Re1 V1 (space group No. 221) / DFT-HSE06 / near-Fermi-level density of states (DOS, window half-width ≈ 0.2 eV): 0.300 states/eV per atom / Fermi-surface average of vF: 4.603 10⁵ m/s
Hf1 Pt2 S6 (space group No. 162) / PBE0 / calculated VBM–CBM gap: 2.65 eV
Cd1 Pb1 S2 (space group No. 156), 0.5 GPa / DFT-PBEsol / electron effective mass: 0.39 m_0
C2 Hf1 N2 Ti3 (space group No. 47) / GFN1-xTB (tight binding) / atomic volume: 10.0 Å^3/atom
ReNiZn4Cd2 (space group P4/mmm) / EV93 / calculated VBM–CBM gap: 0.00 eV
Ag2 Pd2 Sn3 (space group No. 38) / HSE03 / near-Fermi-level density of states (DOS, window half-width ≈ 0.2 eV): 0.390 states/eV per atom
WTi5Al2 (space group P-4m2) / PET-OMat-S (machine-learned potential) / modulus of rigidity (Hill average): 43.04 GPa / E_VRH: 115.8 GPa / C11: 206.0 GPa / C12: 92.97 GPa / C13: 69.34 GPa / C33: 251.9 GPa
As1 Br2 Cl1 Sr3 (space group No. 123), -0.5% (001) biaxial strain / DFT (LDA) / calculated lowest direct bandgap: 1.369 eV
Al3 In1 Nb12 (space group No. 47), +0.75% [010] uniaxial strain / DFT-r2SCAN / atomic volume: 17.8 Å^3/atom
B2 TiRu (space group Pm-3m), -1% uniaxial strain along [111] / DFT-PBEsol / atomic volume: 14.1 Å^3/atom [experiment: unstrained TiRu (Pm-3m): volume 14.42 Å³/atom (diffraction)]
Co1 In1 Sn1 (space group No. 99), 4 GPa / LAK / magnetic moment: 0.32 Bohr magnetons per atom
Ca1 O6 Sr1 Zr2 (space group No. 121), 4 GPa / PBEsol+U / calculated lowest direct bandgap: 3.783 eV